Computed values

* ordered Si0.5Sn0.5(10-11) slab in #166, H-passivated thin film, t = 3.6 Å: DFT-PBEsol IP 5.2 eV
* lanthanum tantalate(110) slab in #12, 7.7 Å thin film: HSEsol IP 7.3 eV
* ordered Ge0.5Si0.5O2(001) slab in #4, 14.1 Å thin film: DFT-PBEsol IP 8.1 eV
* ordered In0.5Ga0.5Se, In_Ga^{0} center in a sheet, 32-atom host supercell: TPSS IP 6.0 eV
* KO3Br in R3m, (11-20) surface, 11.8 Å film: PBEsol+D3 IP 6.4 eV
* PbSnS2 in Amm2, (010) surface, 6.1 Å film: HSE06@PBE IP 5.1 eV
* ordered Hf0.5Zr0.5O2(010) slab in #7, 5.2 Å thin film: HSE06@PBE IP 8.5 eV
* gamma-InSe in R3m, sheet, 1 layer: PBE+D3 IP 6.0 eV
* WS2, P substituting for S in a sheet, 1 in 24: HSEsol (remark: doubtful) IP 6.1 eV
* titania-II(001) slab, 9.8 Å thin film: DFT-HSE06 IP 8.0 eV; vs measured: TiO2 (P42/mnm): ionisation energy 7.36 eV (single crystal, (001) face, photoelectron spectroscopy)
* α-MoO3 in Pnma, sheet, 1 layer: DFT (LDA) IP 8.7 eV; vs measured: MoO3 (Pnma): ionisation energy 9.5 eV
* BGaP2(11-20) slab in #156, 7.0 Å thin film: PBE+D4 IP 5.2 eV
* AlAs2B(11-20) slab in #160, 9.3 Å thin film: PBE+D3(BJ) IP 4.9 eV
* Bi2SeTe2 in #166, atomically thin sheet, 1L nanosheet: r2SCAN+D3(BJ) IP 5.6 eV
* cadmium(II) chloride in #166, atomically thin sheet, 2 ML: rev-vdW-DF2 IP 8.1 eV
* PtSSe3Sn in #6, atomically thin sheet, 1L nanosheet: DFT-HSE06 (remark: doubtful) IP 5.9 eV